DFT results

Q: What does r2SCAN give for ScTiN2 (P4/mmm, tetragonal) (external pressure of 15 GPa)?
A: The lattice parameter along the a axis is 3.036 Å, the lattice constant c is 4.280 Å, the ρ_calc is 5.087 g/cm^3, the mean nearest-neighbor separation is 2.140 Å, the minimum first-shell distance around Ti is 2.140 Å and the longest Ti bond length in the first coordination shell is 2.147 Å.

Q: What does LDA give for CaPbPt3O8 (R3m, rhombohedral)?
A: The lattice parameter along the a axis is 6.250 Å, the lattice constant c is 15.53 Å, the ρ_calc is 9.110 g/cm^3, the mean nearest-neighbor separation is 2.061 Å, the minimum first-shell distance around Pt is 2.009 Å and the longest Pt bond length in the first coordination shell is 2.027 Å.

Q: What does PBE give for ordered Ga0.5Al0.5N (P3m1, trigonal) (P3m1 configuration, 17% heteroatomic pairs)?
A: The lattice parameter along the a axis is 3.173 Å, the lattice constant c is 15.41 Å, the ρ_calc is 4.625 g/cm^3 and the mean nearest-neighbor separation is 1.926 Å.

In the lab, SiC (F-43m) shows a = 4.348 Å (β (sphalerite), 298 K) and a density of 3.2 g/cm³ (3C, 300 K).
Task: estimate the PBEsol result for β-SiC.
Answer: lattice parameter along the a axis 4.359 Å, ρ_calc 3.215 g/cm^3, mean nearest-neighbor separation 1.888 Å and minimum distance from Si to any other atom 1.888 Å

Measurements on unstrained InPS4 (tetragonal, I-4) find a = 5.623 Å and a density of 3.177 g/cm³ (calculated from X-ray cell).
Task: estimate the PBE result for InPS4 (I-4) (+1% biaxial strain in the (001) plane).
Answer: lattice parameter along the a axis 5.907 Å, lattice constant c 9.050 Å, ρ_calc 2.882 g/cm^3, mean nearest-neighbor separation 2.138 Å, minimum first-shell distance around S 2.060 Å and longest S bond length in the first coordination shell 2.060 Å

Q: What does PBEsol give for Si2CO6 (C222, orthorhombic)?
A: The lattice parameter along the a axis is 4.900 Å, the length of lattice vector b is 8.133 Å, the lattice constant c is 5.261 Å, the ρ_calc is 2.601 g/cm^3 and the mean nearest-neighbor separation is 1.482 Å.

In the lab, TaNO (baddeleyite (monoclinic), P21/c) shows a = 4.967, b = 5.035, c = 5.183 Å (300 K, powder XRD, on the paper's own axes).
Q: What does LDA give for beta-TaNO (P21/c) (+0.8% biaxial strain in the (010) plane)?
A: The lattice parameter along the a axis is 4.968 Å, the length of lattice vector b is 4.975 Å, the lattice constant c is 5.192 Å, the ρ_calc is 11.08 g/cm^3, the mean nearest-neighbor separation is 2.014 Å and the minimum first-shell distance around N is 2.043 Å.

Q: What does PBE give for SnAl2 (Immm, orthorhombic) (external pressure of 1 GPa)?
A: The lattice parameter along the a axis is 3.062 Å, the length of lattice vector b is 3.941 Å, the lattice constant c is 10.17 Å, the ρ_calc is 4.675 g/cm^3, the mean nearest-neighbor separation is 2.902 Å and the minimum first-shell distance around Sn is 3.062 Å.

Task: estimate the PBEsol result for Eu2MgO3 (Immm) (-2.4% biaxial strain in the (010) plane).
Answer: lattice parameter along the a axis 3.204 Å, length of lattice vector b 4.922 Å, lattice constant c 9.990 Å, ρ_calc 7.933 g/cm^3, mean nearest-neighbor separation 2.233 Å and minimum first-shell distance around Eu 2.335 Å

Task: estimate the PBEsol result for MgZn2O3 (P3m1, trigonal) ((0001)-plane biaxial strain: -2%).
Answer: lattice parameter along the a axis 3.187 Å, lattice constant c 15.79 Å, ρ_calc 4.854 g/cm^3, mean nearest-neighbor separation 1.956 Å, minimum first-shell distance around Zn 1.959 Å and longest Zn bond length in the first coordination shell 1.968 Å

Measurements on MgNb2O6 (magnocolumbite, Pbcn) find a density of 4.99 g/cm³.
Task: estimate the PBE result for MgNb2O6 (P4_2/mnm, tetragonal).
Answer: lattice parameter along the a axis 4.777 Å, lattice constant c 9.226 Å, ρ_calc 4.829 g/cm^3 and mean nearest-neighbor separation 2.002 Å

Task: estimate the PBE+U result for NaSrVO4 (Pnma).
Answer: lattice parameter along the a axis 7.182 Å, length of lattice vector b 5.884 Å and lattice constant c 10.29 Å